[PBEsol] B2 AlRh (Pm-3m), Mo substituting for Al, 25% Mo: average DOS within approximately ±0.4 eV of the Fermi level = 0.901 states/eV per atom, spin polarisation in the vicinity of the Fermi level = 25.04 %, net spin magnetisation per cell = 1.567 Bohr magnetons, highest spin magnetic moment among all atomic sites = 0.804 Bohr magnetons
[PBEsol] Ta5As4 (I4/m, #87), neutral vacant Ta site (12-fold site), supercell of 27 atoms: average DOS within approximately ±0.4 eV of the Fermi level = 0.436 states/eV per atom
[PBEsol] L10 NiPt (P4/mmm): average DOS within approximately ±0.4 eV of the Fermi level = 1.433 states/eV per atom, spin polarisation in the vicinity of the Fermi level = -37.58 %, highest spin magnetic moment among all atomic sites = 0.727 Bohr magnetons [experiment: Ni0.5Pt0.5 (alloy, Fm-3m): ordered moment 0.28 μB (for Ni, magnetic diffuse neutron scattering)]
[r2SCAN] Hf3W3C5 (Cm), Ta substituting for Hf (site 1 of 2), 16.7% Ta: average DOS within approximately ±0.4 eV of the Fermi level = 0.345 states/eV per atom
[PBEsol] Tl9ScY2 (P-3m1, #164): average DOS within approximately ±0.4 eV of the Fermi level = 0.514 states/eV per atom
[PBE] HfNbCN (R3m), under +1.5% of biaxial strain in the (0001) plane: average DOS within approximately ±0.4 eV of the Fermi level = 0.327 states/eV per atom
[RPBE] Ge2Sn3 (C2/m), As substituting for Ge (site 1 of 2), 1 in 12: average DOS within approximately ±0.4 eV of the Fermi level = 0.211 states/eV per atom
[PBE] GaAlPSb (R3m), Ge substituting for Ga, 1 in 7: average DOS within approximately ±0.4 eV of the Fermi level = 0.141 states/eV per atom
[PBE] Ga4In2As3N3 (Cm, #8): average DOS within approximately ±0.4 eV of the Fermi level = 0.072 states/eV per atom, E_mix (ref. InGa2N3 and InGa2As3, both Cmc21) = 187.5 meV per atom
[LDA (VWN)] 1T-TaSe2 (P-3m1, #164), (0001) biaxial strain, ε∥ = -3%: average DOS within approximately ±0.4 eV of the Fermi level = 0.445 states/eV per atom
[revTPSS] NbMoGe2Si2 (P1): average DOS within approximately ±0.4 eV of the Fermi level = 0.299 states/eV per atom
[PBE+D3(BJ)] rock-salt InP (Fm-3m) (remark: doubtful): average DOS within approximately ±0.4 eV of the Fermi level = 0.481 states/eV per atom
[r2SCAN] Ba2FeNbO6 (P4/mmm) (remark: not the ground state): average DOS within approximately ±0.4 eV of the Fermi level = 0.102 states/eV per atom, spin polarisation in the vicinity of the Fermi level = -36.54 %, highest spin magnetic moment among all atomic sites = 3.983 Bohr magnetons
[r2SCAN+rVV10] PtPd2NiSi4 (Pm), Au substituting for Pd (next to 2 Pd, 2 Pt and 6 Si), 25% Au: average DOS within approximately ±0.4 eV of the Fermi level = 0.280 states/eV per atom
[MS2] hexagonal close-packed Zn: average DOS within approximately ±0.4 eV of the Fermi level = 0.203 states/eV per atom
[PBEsol] NiPdCo2Ge4 (Pm, #6), Cu-on-Co substitution (6-fold site), 25% Cu doping: average DOS within approximately ±0.4 eV of the Fermi level = 0.359 states/eV per atom
[WC] Zn3V (Pm-3m, #221), neutral vacant vanadium site, supercell of 32 atoms: average DOS within approximately ±0.4 eV of the Fermi level = 0.582 states/eV per atom
[optB88-vdW] NiCoSi4 (C2/m, #12): average DOS within approximately ±0.4 eV of the Fermi level = 0.198 states/eV per atom
[r2SCAN] MoGeSi (I4mm, #107), As-on-Ge substitution, sublattice concentration 1/9: average DOS within approximately ±0.4 eV of the Fermi level = 0.178 states/eV per atom
[LDA] CSi5 (C2/m): average DOS within approximately ±0.4 eV of the Fermi level = 0.076 states/eV per atom
[PBE] Si4C3Ge (Amm2, #38), neutral Ge on the Si site (next to 2 C), supercell of 32 atoms: average DOS within approximately ±0.4 eV of the Fermi level = 0.110 states/eV per atom
[vdW-DF-C09] InAgAu3 (P3m1, #156), neutral In on the Au site (next to 3 Ag, 6 Au and 2 In), supercell of 30 atoms (remark: doubtful): average DOS within approximately ±0.4 eV of the Fermi level = 0.356 states/eV per atom
[PBE] Ta3CN2 (P-6m2, #187), neutral interstitial H atom, supercell of 24 atoms: average DOS within approximately ±0.4 eV of the Fermi level = 0.331 states/eV per atom
[r2SCAN] Si4Ge3C (P3m1): average DOS within approximately ±0.4 eV of the Fermi level = 0.102 states/eV per atom